First-principles data

Compound & Space group & System & Functional & Result & experiment \\
\hline
IrFe3(101) slab & P4/mmm, no. 123 & - & r2SCAN & surface energy σ 2.70 J m⁻² & - \\
Ti2CaN3 & P-3m1, no. 164 & - & PBEsol with the coupling to phonons & electronic specific heat coefficient γ 6.33 mJ/(mol K²) & - \\
Bi2Mg2Ca & P-3m1, no. 164 & - & derived from AMSET without the carriers' screening of phonons (r²SCAN's bands fitted to HSE06's, with spin-orbit coupling), and from the phonons' Boltzmann equation (r²SCAN) & maximum p-type thermoelectric figure of merit at 600 K (κL scaled from 300 K) 0.266 & - \\
NbScSr2O6 & P21/c, no. 14 & - & r2SCAN & E_f -3.42 eV per atom & - \\
CeNiAl & P-62m & - & r2SCAN & net magnetization 0.00 μ_B/atom & - \\
cristobalite-type PON(001) slab & I212121, no. 24 & - & r²SCAN+rVV10 & surface energy σ 1.61 J m⁻² & - \\
Li2IrIn & F-43m & - & r²SCAN, for the best-conducting or the mean polarisation & lowest plasmon energy ħω_p (highest-conductivity or averaged polarization) 5.60 eV & - \\
ScCuRa2O4 & P4/mmm, no. 123 & - & HSE06 & calculated minimum direct band gap 3.76 eV; calculated band gap with SOC 3.53 eV & - \\
Pd5SrAs3 & Cmcm, no. 63 & - & r2SCAN & net magnetization 0.00 μ_B/atom & - \\
InLuO3 & Ibca, no. 73 & - & PBE0 & atomic volume 13.6 Å^3/atom & - \\
Ag5Te4(100) slab & I4/m, no. 87 & - & r²SCAN+rVV10 & surface energy σ 0.45 J m⁻² & - \\
Ti3N2(001) slab & Immm, no. 71 & - & r2SCAN & E_vac − EF 3.40 eV & - \\
CaCu5-type Ni5La(30-31) slab & P6/mmm, no. 191 & - & r2SCAN & E_vac − EF 3.73 eV & Ni5La (phase not stated): work function = 3.47 eV (1200 to 1450 K, thermionic, at maximum emission current, thermionic emission) \\
RhBr3 & Pnma & (011) surface & r²SCAN+U+rVV10 & surface energy σ 0.13 J m⁻² & - \\
WZnO4 & P2/c, no. 13 & - & r²SCAN+U & atomic volume 11.0 Å^3/atom & volume = 11.03 Å³/atom (diffraction) \\
ordered Cd0.5Zn0.5Se & P-4m2, no. 115 & - & r2SCAN & mass per unit volume 5.44 g/cc; formation energy ΔEcp relative to the most competing phases 15 meV per atom; cohesive energy per atom 2.69 eV per atom & - \\
Y7ScO12 & C2/c & - & r2SCAN & atomic volume 14.5 Å^3/atom & - \\
Sc4O & Cmce & (041) surface & r²SCAN+rVV10 & surface energy σ 1.39 J m⁻² & - \\
Y2Se3 & Fddd & (102) surface & r²SCAN+rVV10 & surface energy σ 0.73 J m⁻² & - \\
Cu5Mn3(001) slab & Cmmm, no. 65 & - & r2SCAN & surface energy σ 1.63 J m⁻² & - \\
InTe & R3m & - & HSE06+D3 & net magnetization 0.00 μ_B/atom & - \\
Tl5Pd2Na5 & C2/m, no. 12 & - & r2SCAN & net magnetization 0.00 μ_B/atom & - \\
Cd6Mg5 & Cmmm, no. 65 & - & r2SCAN & G 16 GPa; Young's modulus of elasticity 44 GPa & - \\
LiTlTe & P4/nmm & - & HSE06+D3 & calculated minimum direct band gap 1.76 eV; mass per unit volume 7.16 g/cc; formation energy ΔEcp relative to the most competing phases 7 meV per atom & - \\